{"formula": "A15 trivanadium silicide", "xc": "r2SCAN", "density of states within about 0.2 eV of the Fermi energy [states/eV per atom]": 1.411}
{"formula": "boron monophosphide", "sg": "No. 194", "xc": "PBE+D3", "density of states within about 0.2 eV of the Fermi energy [states/eV per atom]": 0.265, "average Fermi velocity [10⁵ m/s]": 10.48, "energy difference ΔE with respect to the zincblende phase [meV per atom]": 1175}
{"formula": "WNi", "sg": "No. 221", "xc": "revPBE", "density of states within about 0.2 eV of the Fermi energy [states/eV per atom]": 1.487, "average Fermi velocity [10⁵ m/s]": 2.902}
{"formula": "Ag2BC2", "sg": "No. 139", "xc": "LDA", "density of states within about 0.2 eV of the Fermi energy [states/eV per atom]": 0.338}
{"formula": "ZrWC", "sg": "No. 156", "xc": "LDA (VWN)", "density of states within about 0.2 eV of the Fermi energy [states/eV per atom]": 0.592, "average Fermi velocity [10⁵ m/s]": 2.132}
{"formula": "LaIrSi3", "sg": "I4mm", "xc": "PBE", "density of states within about 0.2 eV of the Fermi energy [states/eV per atom]": 0.326}
{"formula": "fluorite-type PtGa2", "case": "P = 6 GPa", "xc": "PBEsol", "density of states within about 0.2 eV of the Fermi energy [states/eV per atom]": 0.356, "average Fermi velocity [10⁵ m/s]": 11.14, "intraband plasma frequency ωp (isotropic average) [eV]": 8.504, "directionally averaged resistivity–mean free path product [10⁻¹⁶ Ω m²]": 7.876}
{"formula": "aluminium", "sg": "No. 141", "xc": "PBEsol", "density of states within about 0.2 eV of the Fermi energy [states/eV per atom]": 0.494, "average Fermi velocity [10⁵ m/s]": 13.81}
{"formula": "B2 CoGa", "sg": "Pm-3m", "case": "on the lattice of CoAl", "xc": "PBEsol", "density of states within about 0.2 eV of the Fermi energy [states/eV per atom]": 0.573, "average Fermi velocity [10⁵ m/s]": 2.823, "largest single-site spin moment (m_max) [μB]": 0.000}
{"formula": "cubic scandium mononitride", "case": "ε_[110] = +1.6%, uniaxial", "xc": "WC", "density of states within about 0.2 eV of the Fermi energy [states/eV per atom]": 0.028}
{"formula": "OsO2", "sg": "P42/mnm", "case": "at 10 GPa", "xc": "LDA", "density of states within about 0.2 eV of the Fermi energy [states/eV per atom]": 0.435}
{"formula": "RuPdSi2", "sg": "P4/mmm", "xc": "PBEsol", "density of states within about 0.2 eV of the Fermi energy [states/eV per atom]": 0.426, "average Fermi velocity [10⁵ m/s]": 5.284, "modulus of rigidity (Hill average) [GPa]": 57.78, "Hill Young's modulus EH [GPa]": 159.3, "elastic modulus C11 [GPa]": 322.4, "elastic modulus C12 [GPa]": 157.7}
{"formula": "ordered Hf0.25Ti0.75N", "sg": "No. 187", "xc": "r2SCAN", "density of states within about 0.2 eV of the Fermi energy [states/eV per atom]": 0.331}
{"formula": "fluorite-type lutetium dihydride", "case": "+0.75% (001) biaxial strain", "xc": "r2SCAN", "density of states within about 0.2 eV of the Fermi energy [states/eV per atom]": 0.182, "average Fermi velocity [10⁵ m/s]": 7.666, "intraband plasma frequency ωp (isotropic average) [eV]": 5.245, "unscreened plasma energy in the basal plane [eV]": 5.252, "c-axis unscreened plasma energy [eV]": 5.233, "directionally averaged resistivity–mean free path product [10⁻¹⁶ Ω m²]": 13.99}
{"formula": "B2 MgAg", "sg": "No. 221", "xc": "LDA", "density of states within about 0.2 eV of the Fermi energy [states/eV per atom]": 0.267, "average Fermi velocity [10⁵ m/s]": 13.42, "modulus of rigidity (Hill average) [GPa]": 32.66, "Hill Young's modulus EH [GPa]": 86.59, "elastic modulus C11 [GPa]": 99.44, "elastic modulus C12 [GPa]": 74.42, "experiment": "C11 84 GPa (B2, single crystal, 298 K), C12 56.4 GPa (at 300 K, by ultrasonic pulse-echo, on a single crystal)"}
{"formula": "C16 Al2Cu", "case": "P = 3 GPa", "xc": "RPBE", "density of states within about 0.2 eV of the Fermi energy [states/eV per atom]": 0.329}
{"formula": "TiO", "sg": "P-6m2", "xc": "r2SCAN+rVV10", "remark": "doubtful", "density of states within about 0.2 eV of the Fermi energy [states/eV per atom]": 0.023}
{"formula": "SbIn", "sg": "No. 221", "case": "keeping the RhIn lattice", "xc": "PBEsol", "remark": "doubtful", "density of states within about 0.2 eV of the Fermi energy [states/eV per atom]": 0.368}
{"formula": "TiNbCo6", "sg": "No. 187", "xc": "WC", "density of states within about 0.2 eV of the Fermi energy [states/eV per atom]": 1.086}
{"formula": "SnAu5", "sg": "No. 216", "xc": "PBE", "density of states within about 0.2 eV of the Fermi energy [states/eV per atom]": 0.580}
{"formula": "tetragonal YC2", "sg": "I4/mmm", "case": "at 6 GPa", "xc": "PBEsol", "density of states within about 0.2 eV of the Fermi energy [states/eV per atom]": 0.244, "average Fermi velocity [10⁵ m/s]": 9.756, "intraband plasma frequency ωp (isotropic average) [eV]": 7.285, "unscreened plasma energy in the basal plane [eV]": 6.845, "c-axis unscreened plasma energy [eV]": 8.094, "directionally averaged resistivity–mean free path product [10⁻¹⁶ Ω m²]": 9.794}
{"formula": "face-centered cubic technetium", "xc": "PBEsol", "density of states within about 0.2 eV of the Fermi energy [states/eV per atom]": 1.084, "average Fermi velocity [10⁵ m/s]": 6.930, "modulus of rigidity (Hill average) [GPa]": 151.5, "Hill Young's modulus EH [GPa]": 393.5, "elastic modulus C11 [GPa]": 471.8, "elastic modulus C12 [GPa]": 251.9, "experiment": "Tc (hcp, P63/mmc): shear modulus 122 GPa (polycrystal, 298 K), Young's modulus 328 GPa (polycrystal, 78 K)"}
{"formula": "AlB2-type scandium diboride", "case": "P = 10 GPa", "xc": "PBEsol", "density of states within about 0.2 eV of the Fermi energy [states/eV per atom]": 0.298, "average Fermi velocity [10⁵ m/s]": 6.203, "modulus of rigidity (Hill average) [GPa]": 224.7, "Hill Young's modulus EH [GPa]": 512.6, "elastic modulus C11 [GPa]": 575.9, "elastic modulus C12 [GPa]": 69.96, "experiment": "ScB2 (P6/mmm) at ambient pressure: Young's modulus 480 GPa (experiment quoted from Levchenko et al.)"}
{"formula": "LaHg2", "sg": "P6/mmm", "xc": "PBEsol", "density of states within about 0.2 eV of the Fermi energy [states/eV per atom]": 0.684, "average Fermi velocity [10⁵ m/s]": 5.562, "modulus of rigidity (Hill average) [GPa]": 29.51, "Hill Young's modulus EH [GPa]": 76.55, "elastic modulus C11 [GPa]": 138.3, "elastic modulus C12 [GPa]": 54.11}
{"formula": "Nb2AlC MAX phase", "case": "-3% (10-10) biaxial strain", "xc": "r2SCAN", "density of states within about 0.2 eV of the Fermi energy [states/eV per atom]": 0.356, "strain-induced change in total energy [meV per atom]": 31.56, "average in-plane stress (σxx + σyy)/2 (tensile > 0) [GPa]": -11.97}
{"formula": "MoRuCo2", "sg": "No. 123", "xc": "PBE", "density of states within about 0.2 eV of the Fermi energy [states/eV per atom]": 0.891, "average Fermi velocity [10⁵ m/s]": 3.155}
{"formula": "GaSbBP3", "sg": "No. 156", "case": "keeping the GaAlBP3 lattice", "xc": "PBE+D3", "density of states within about 0.2 eV of the Fermi energy [states/eV per atom]": 0.494}
{"formula": "TiIrAl2", "sg": "No. 119", "xc": "PBE", "density of states within about 0.2 eV of the Fermi energy [states/eV per atom]": 0.473, "average Fermi velocity [10⁵ m/s]": 4.337}
{"formula": "V3CdN", "sg": "No. 221", "case": "keeping the Ni3CdN lattice", "xc": "PBE", "density of states within about 0.2 eV of the Fermi energy [states/eV per atom]": 1.191}
{"formula": "NaSnSi", "sg": "No. 129", "case": "keeping the NaAlSi lattice", "xc": "LDA", "density of states within about 0.2 eV of the Fermi energy [states/eV per atom]": 0.408}
{"formula": "VPdSi", "sg": "P4/nmm", "case": "on the lattice of TiPdSi", "xc": "PW91", "density of states within about 0.2 eV of the Fermi energy [states/eV per atom]": 1.064}
{"formula": "TaVC2", "sg": "No. 187", "xc": "WC", "density of states within about 0.2 eV of the Fermi energy [states/eV per atom]": 0.961, "average Fermi velocity [10⁵ m/s]": 2.757}